DFT results

Experiment gives UCo (I213) a volume of 16.05 Å³/atom (diffraction). DFT (PBEsol) gives UCo (I213) an average volume per atom of 15.0 Å³ per atom. In the lab, ZrPt3 (Pm-3m) shows a volume of 15.88 Å³/atom (diffraction). DFT (PBEsol) gives hexagonal ZrPt₃ an average volume per atom of 16.0 Å³ per atom. r2SCAN meta-GGA predicts that tetragonal Ba₂SrMg (P4/mmm, no. 123) has an average volume per atom of 52.3 Å³ per atom. r2SCAN meta-GGA gives orthorhombic Na₃BaCa₂Sb₂Bi (Amm2, no. 38) an average volume per atom of 31.5 Å³ per atom. DFT (PBEsol) gives monoclinic Fe₂Hf₃Si₄ (C2/m, no. 12) an average volume per atom of 14.7 Å³ per atom. SCAN+rVV10 gives orthorhombic Hf₄Ti₂SiGe₃ (Amm2, no. 38) an average volume per atom of 17.3 Å³ per atom. DFT (PBEsol) predicts that hexagonal FeCo₇ (P6̄m2, no. 187) has an average volume per atom of 10.5 Å³ per atom. r2SCAN meta-GGA predicts that triclinic Cu₂Al₂TeSeS₂ (P1, no. 1) has an average volume per atom of 21.2 Å³ per atom. SevenNet-l3i5 (machine-learned potential) predicts that trigonal CsNa₅Bi₂ (P3m1, no. 156) (remark: doubtful: it relaxed to a cell whose proportions differ from the given one's by over 8%) has an average volume per atom of 41.5 Å³ per atom. r2SCAN meta-GGA gives tetragonal TiRhCu₂ (I4/mmm, no. 139) an average volume per atom of 13.0 Å³ per atom. HISS gives hexagonal BaAl₂Ga₂O₇ (P6₃/m, no. 176) an average volume per atom of 12.0 Å³ per atom. PET-OMat-S (machine-learned potential) predicts that monoclinic Sc₂Cu₂Zn₃ (C2/m, no. 12) has an average volume per atom of 16.2 Å³ per atom. MACE-MPA-0 (machine-learned potential) gives orthorhombic Zr₈CrFe₂Pt (C222, no. 21) an average volume per atom of 19.4 Å³ per atom. In experiments on HfO2 (P21/c), the volume is 11.53 Å³/atom (diffraction). SevenNet-l3i5 (machine-learned potential) gives t-HfO₂ an average volume per atom of 11.3 Å³ per atom. SevenNet-0+D3(BJ) (machine-learned potential) gives monoclinic Sb₂OSSe (C2/m, no. 12) an average volume per atom of 22.1 Å³ per atom. r2SCAN meta-GGA gives tetragonal BaSrGe₂N₄ (I4̄, no. 82) an average volume per atom of 15.1 Å³ per atom. MACE-MPA-0 (machine-learned potential) predicts that MnAgIn2Se4 (I-42m) has an average volume per atom of 29.0 Å³ per atom. DFT (PBEsol) gives orthorhombic LaPtNi₄ (Cmmm, no. 65) an average volume per atom of 14.5 Å³ per atom. PET-OMat-S (machine-learned potential) predicts that Pb2CdSnTe4 (P4/mmm) has an average volume per atom of 33.3 Å³ per atom. SG4 predicts that orthorhombic Zr₃Ni₄Ge₄ (Immm, no. 71) has an average volume per atom of 14.7 Å³ per atom. r2SCAN meta-GGA predicts that epsilon-FeSi (P213) has an average volume per atom of 10.7 Å³ per atom. DFT (PBEsol) gives orthorhombic La₂HfZrPt₂ (Ibam, no. 72) an average volume per atom of 24.9 Å³ per atom. r2SCAN meta-GGA gives monoclinic Ta₄VS₈ (Cm, no. 8) an average volume per atom of 18.6 Å³ per atom. SevenNet-0 (machine-learned potential) gives tetragonal MnCu₃In₄ (I4/mmm, no. 139) an average volume per atom of 17.5 Å³ per atom. PBEsol+D3(BJ) predicts that hexagonal Ca₃STe₂ (P6₃/mmc, no. 194) has an average volume per atom of 27.3 Å³ per atom. r2SCAN meta-GGA predicts that monoclinic Sc₃Hf₂Ti₃N₈ (C2/m, no. 12) has an average volume per atom of 10.8 Å³ per atom. DFT (PBEsol) predicts that tetragonal Sr₂MgIn₂ (P4/mbm, no. 127) has an average volume per atom of 32.2 Å³ per atom. r2SCAN meta-GGA gives monoclinic GaAl₄BP₆ (Cm, no. 8) an average volume per atom of 18.9 Å³ per atom. HSE06 hybrid DFT gives triclinic Cu₄Cd₂SiGeSe₄Te₄ (P1, no. 1) an average volume per atom of 25.7 Å³ per atom. r2SCAN meta-GGA gives orthorhombic Ba₂Au₂Sn (Immm, no. 71) an average volume per atom of 30.5 Å³ per atom. r2SCAN+D3(BJ)-ATM gives monoclinic Ca₂ScCu₉ (C2/m, no. 12) an average volume per atom of 15.0 Å³ per atom. r2SCAN meta-GGA predicts that LaRhSn2 (Cmcm) has an average volume per atom of 24.9 Å³ per atom.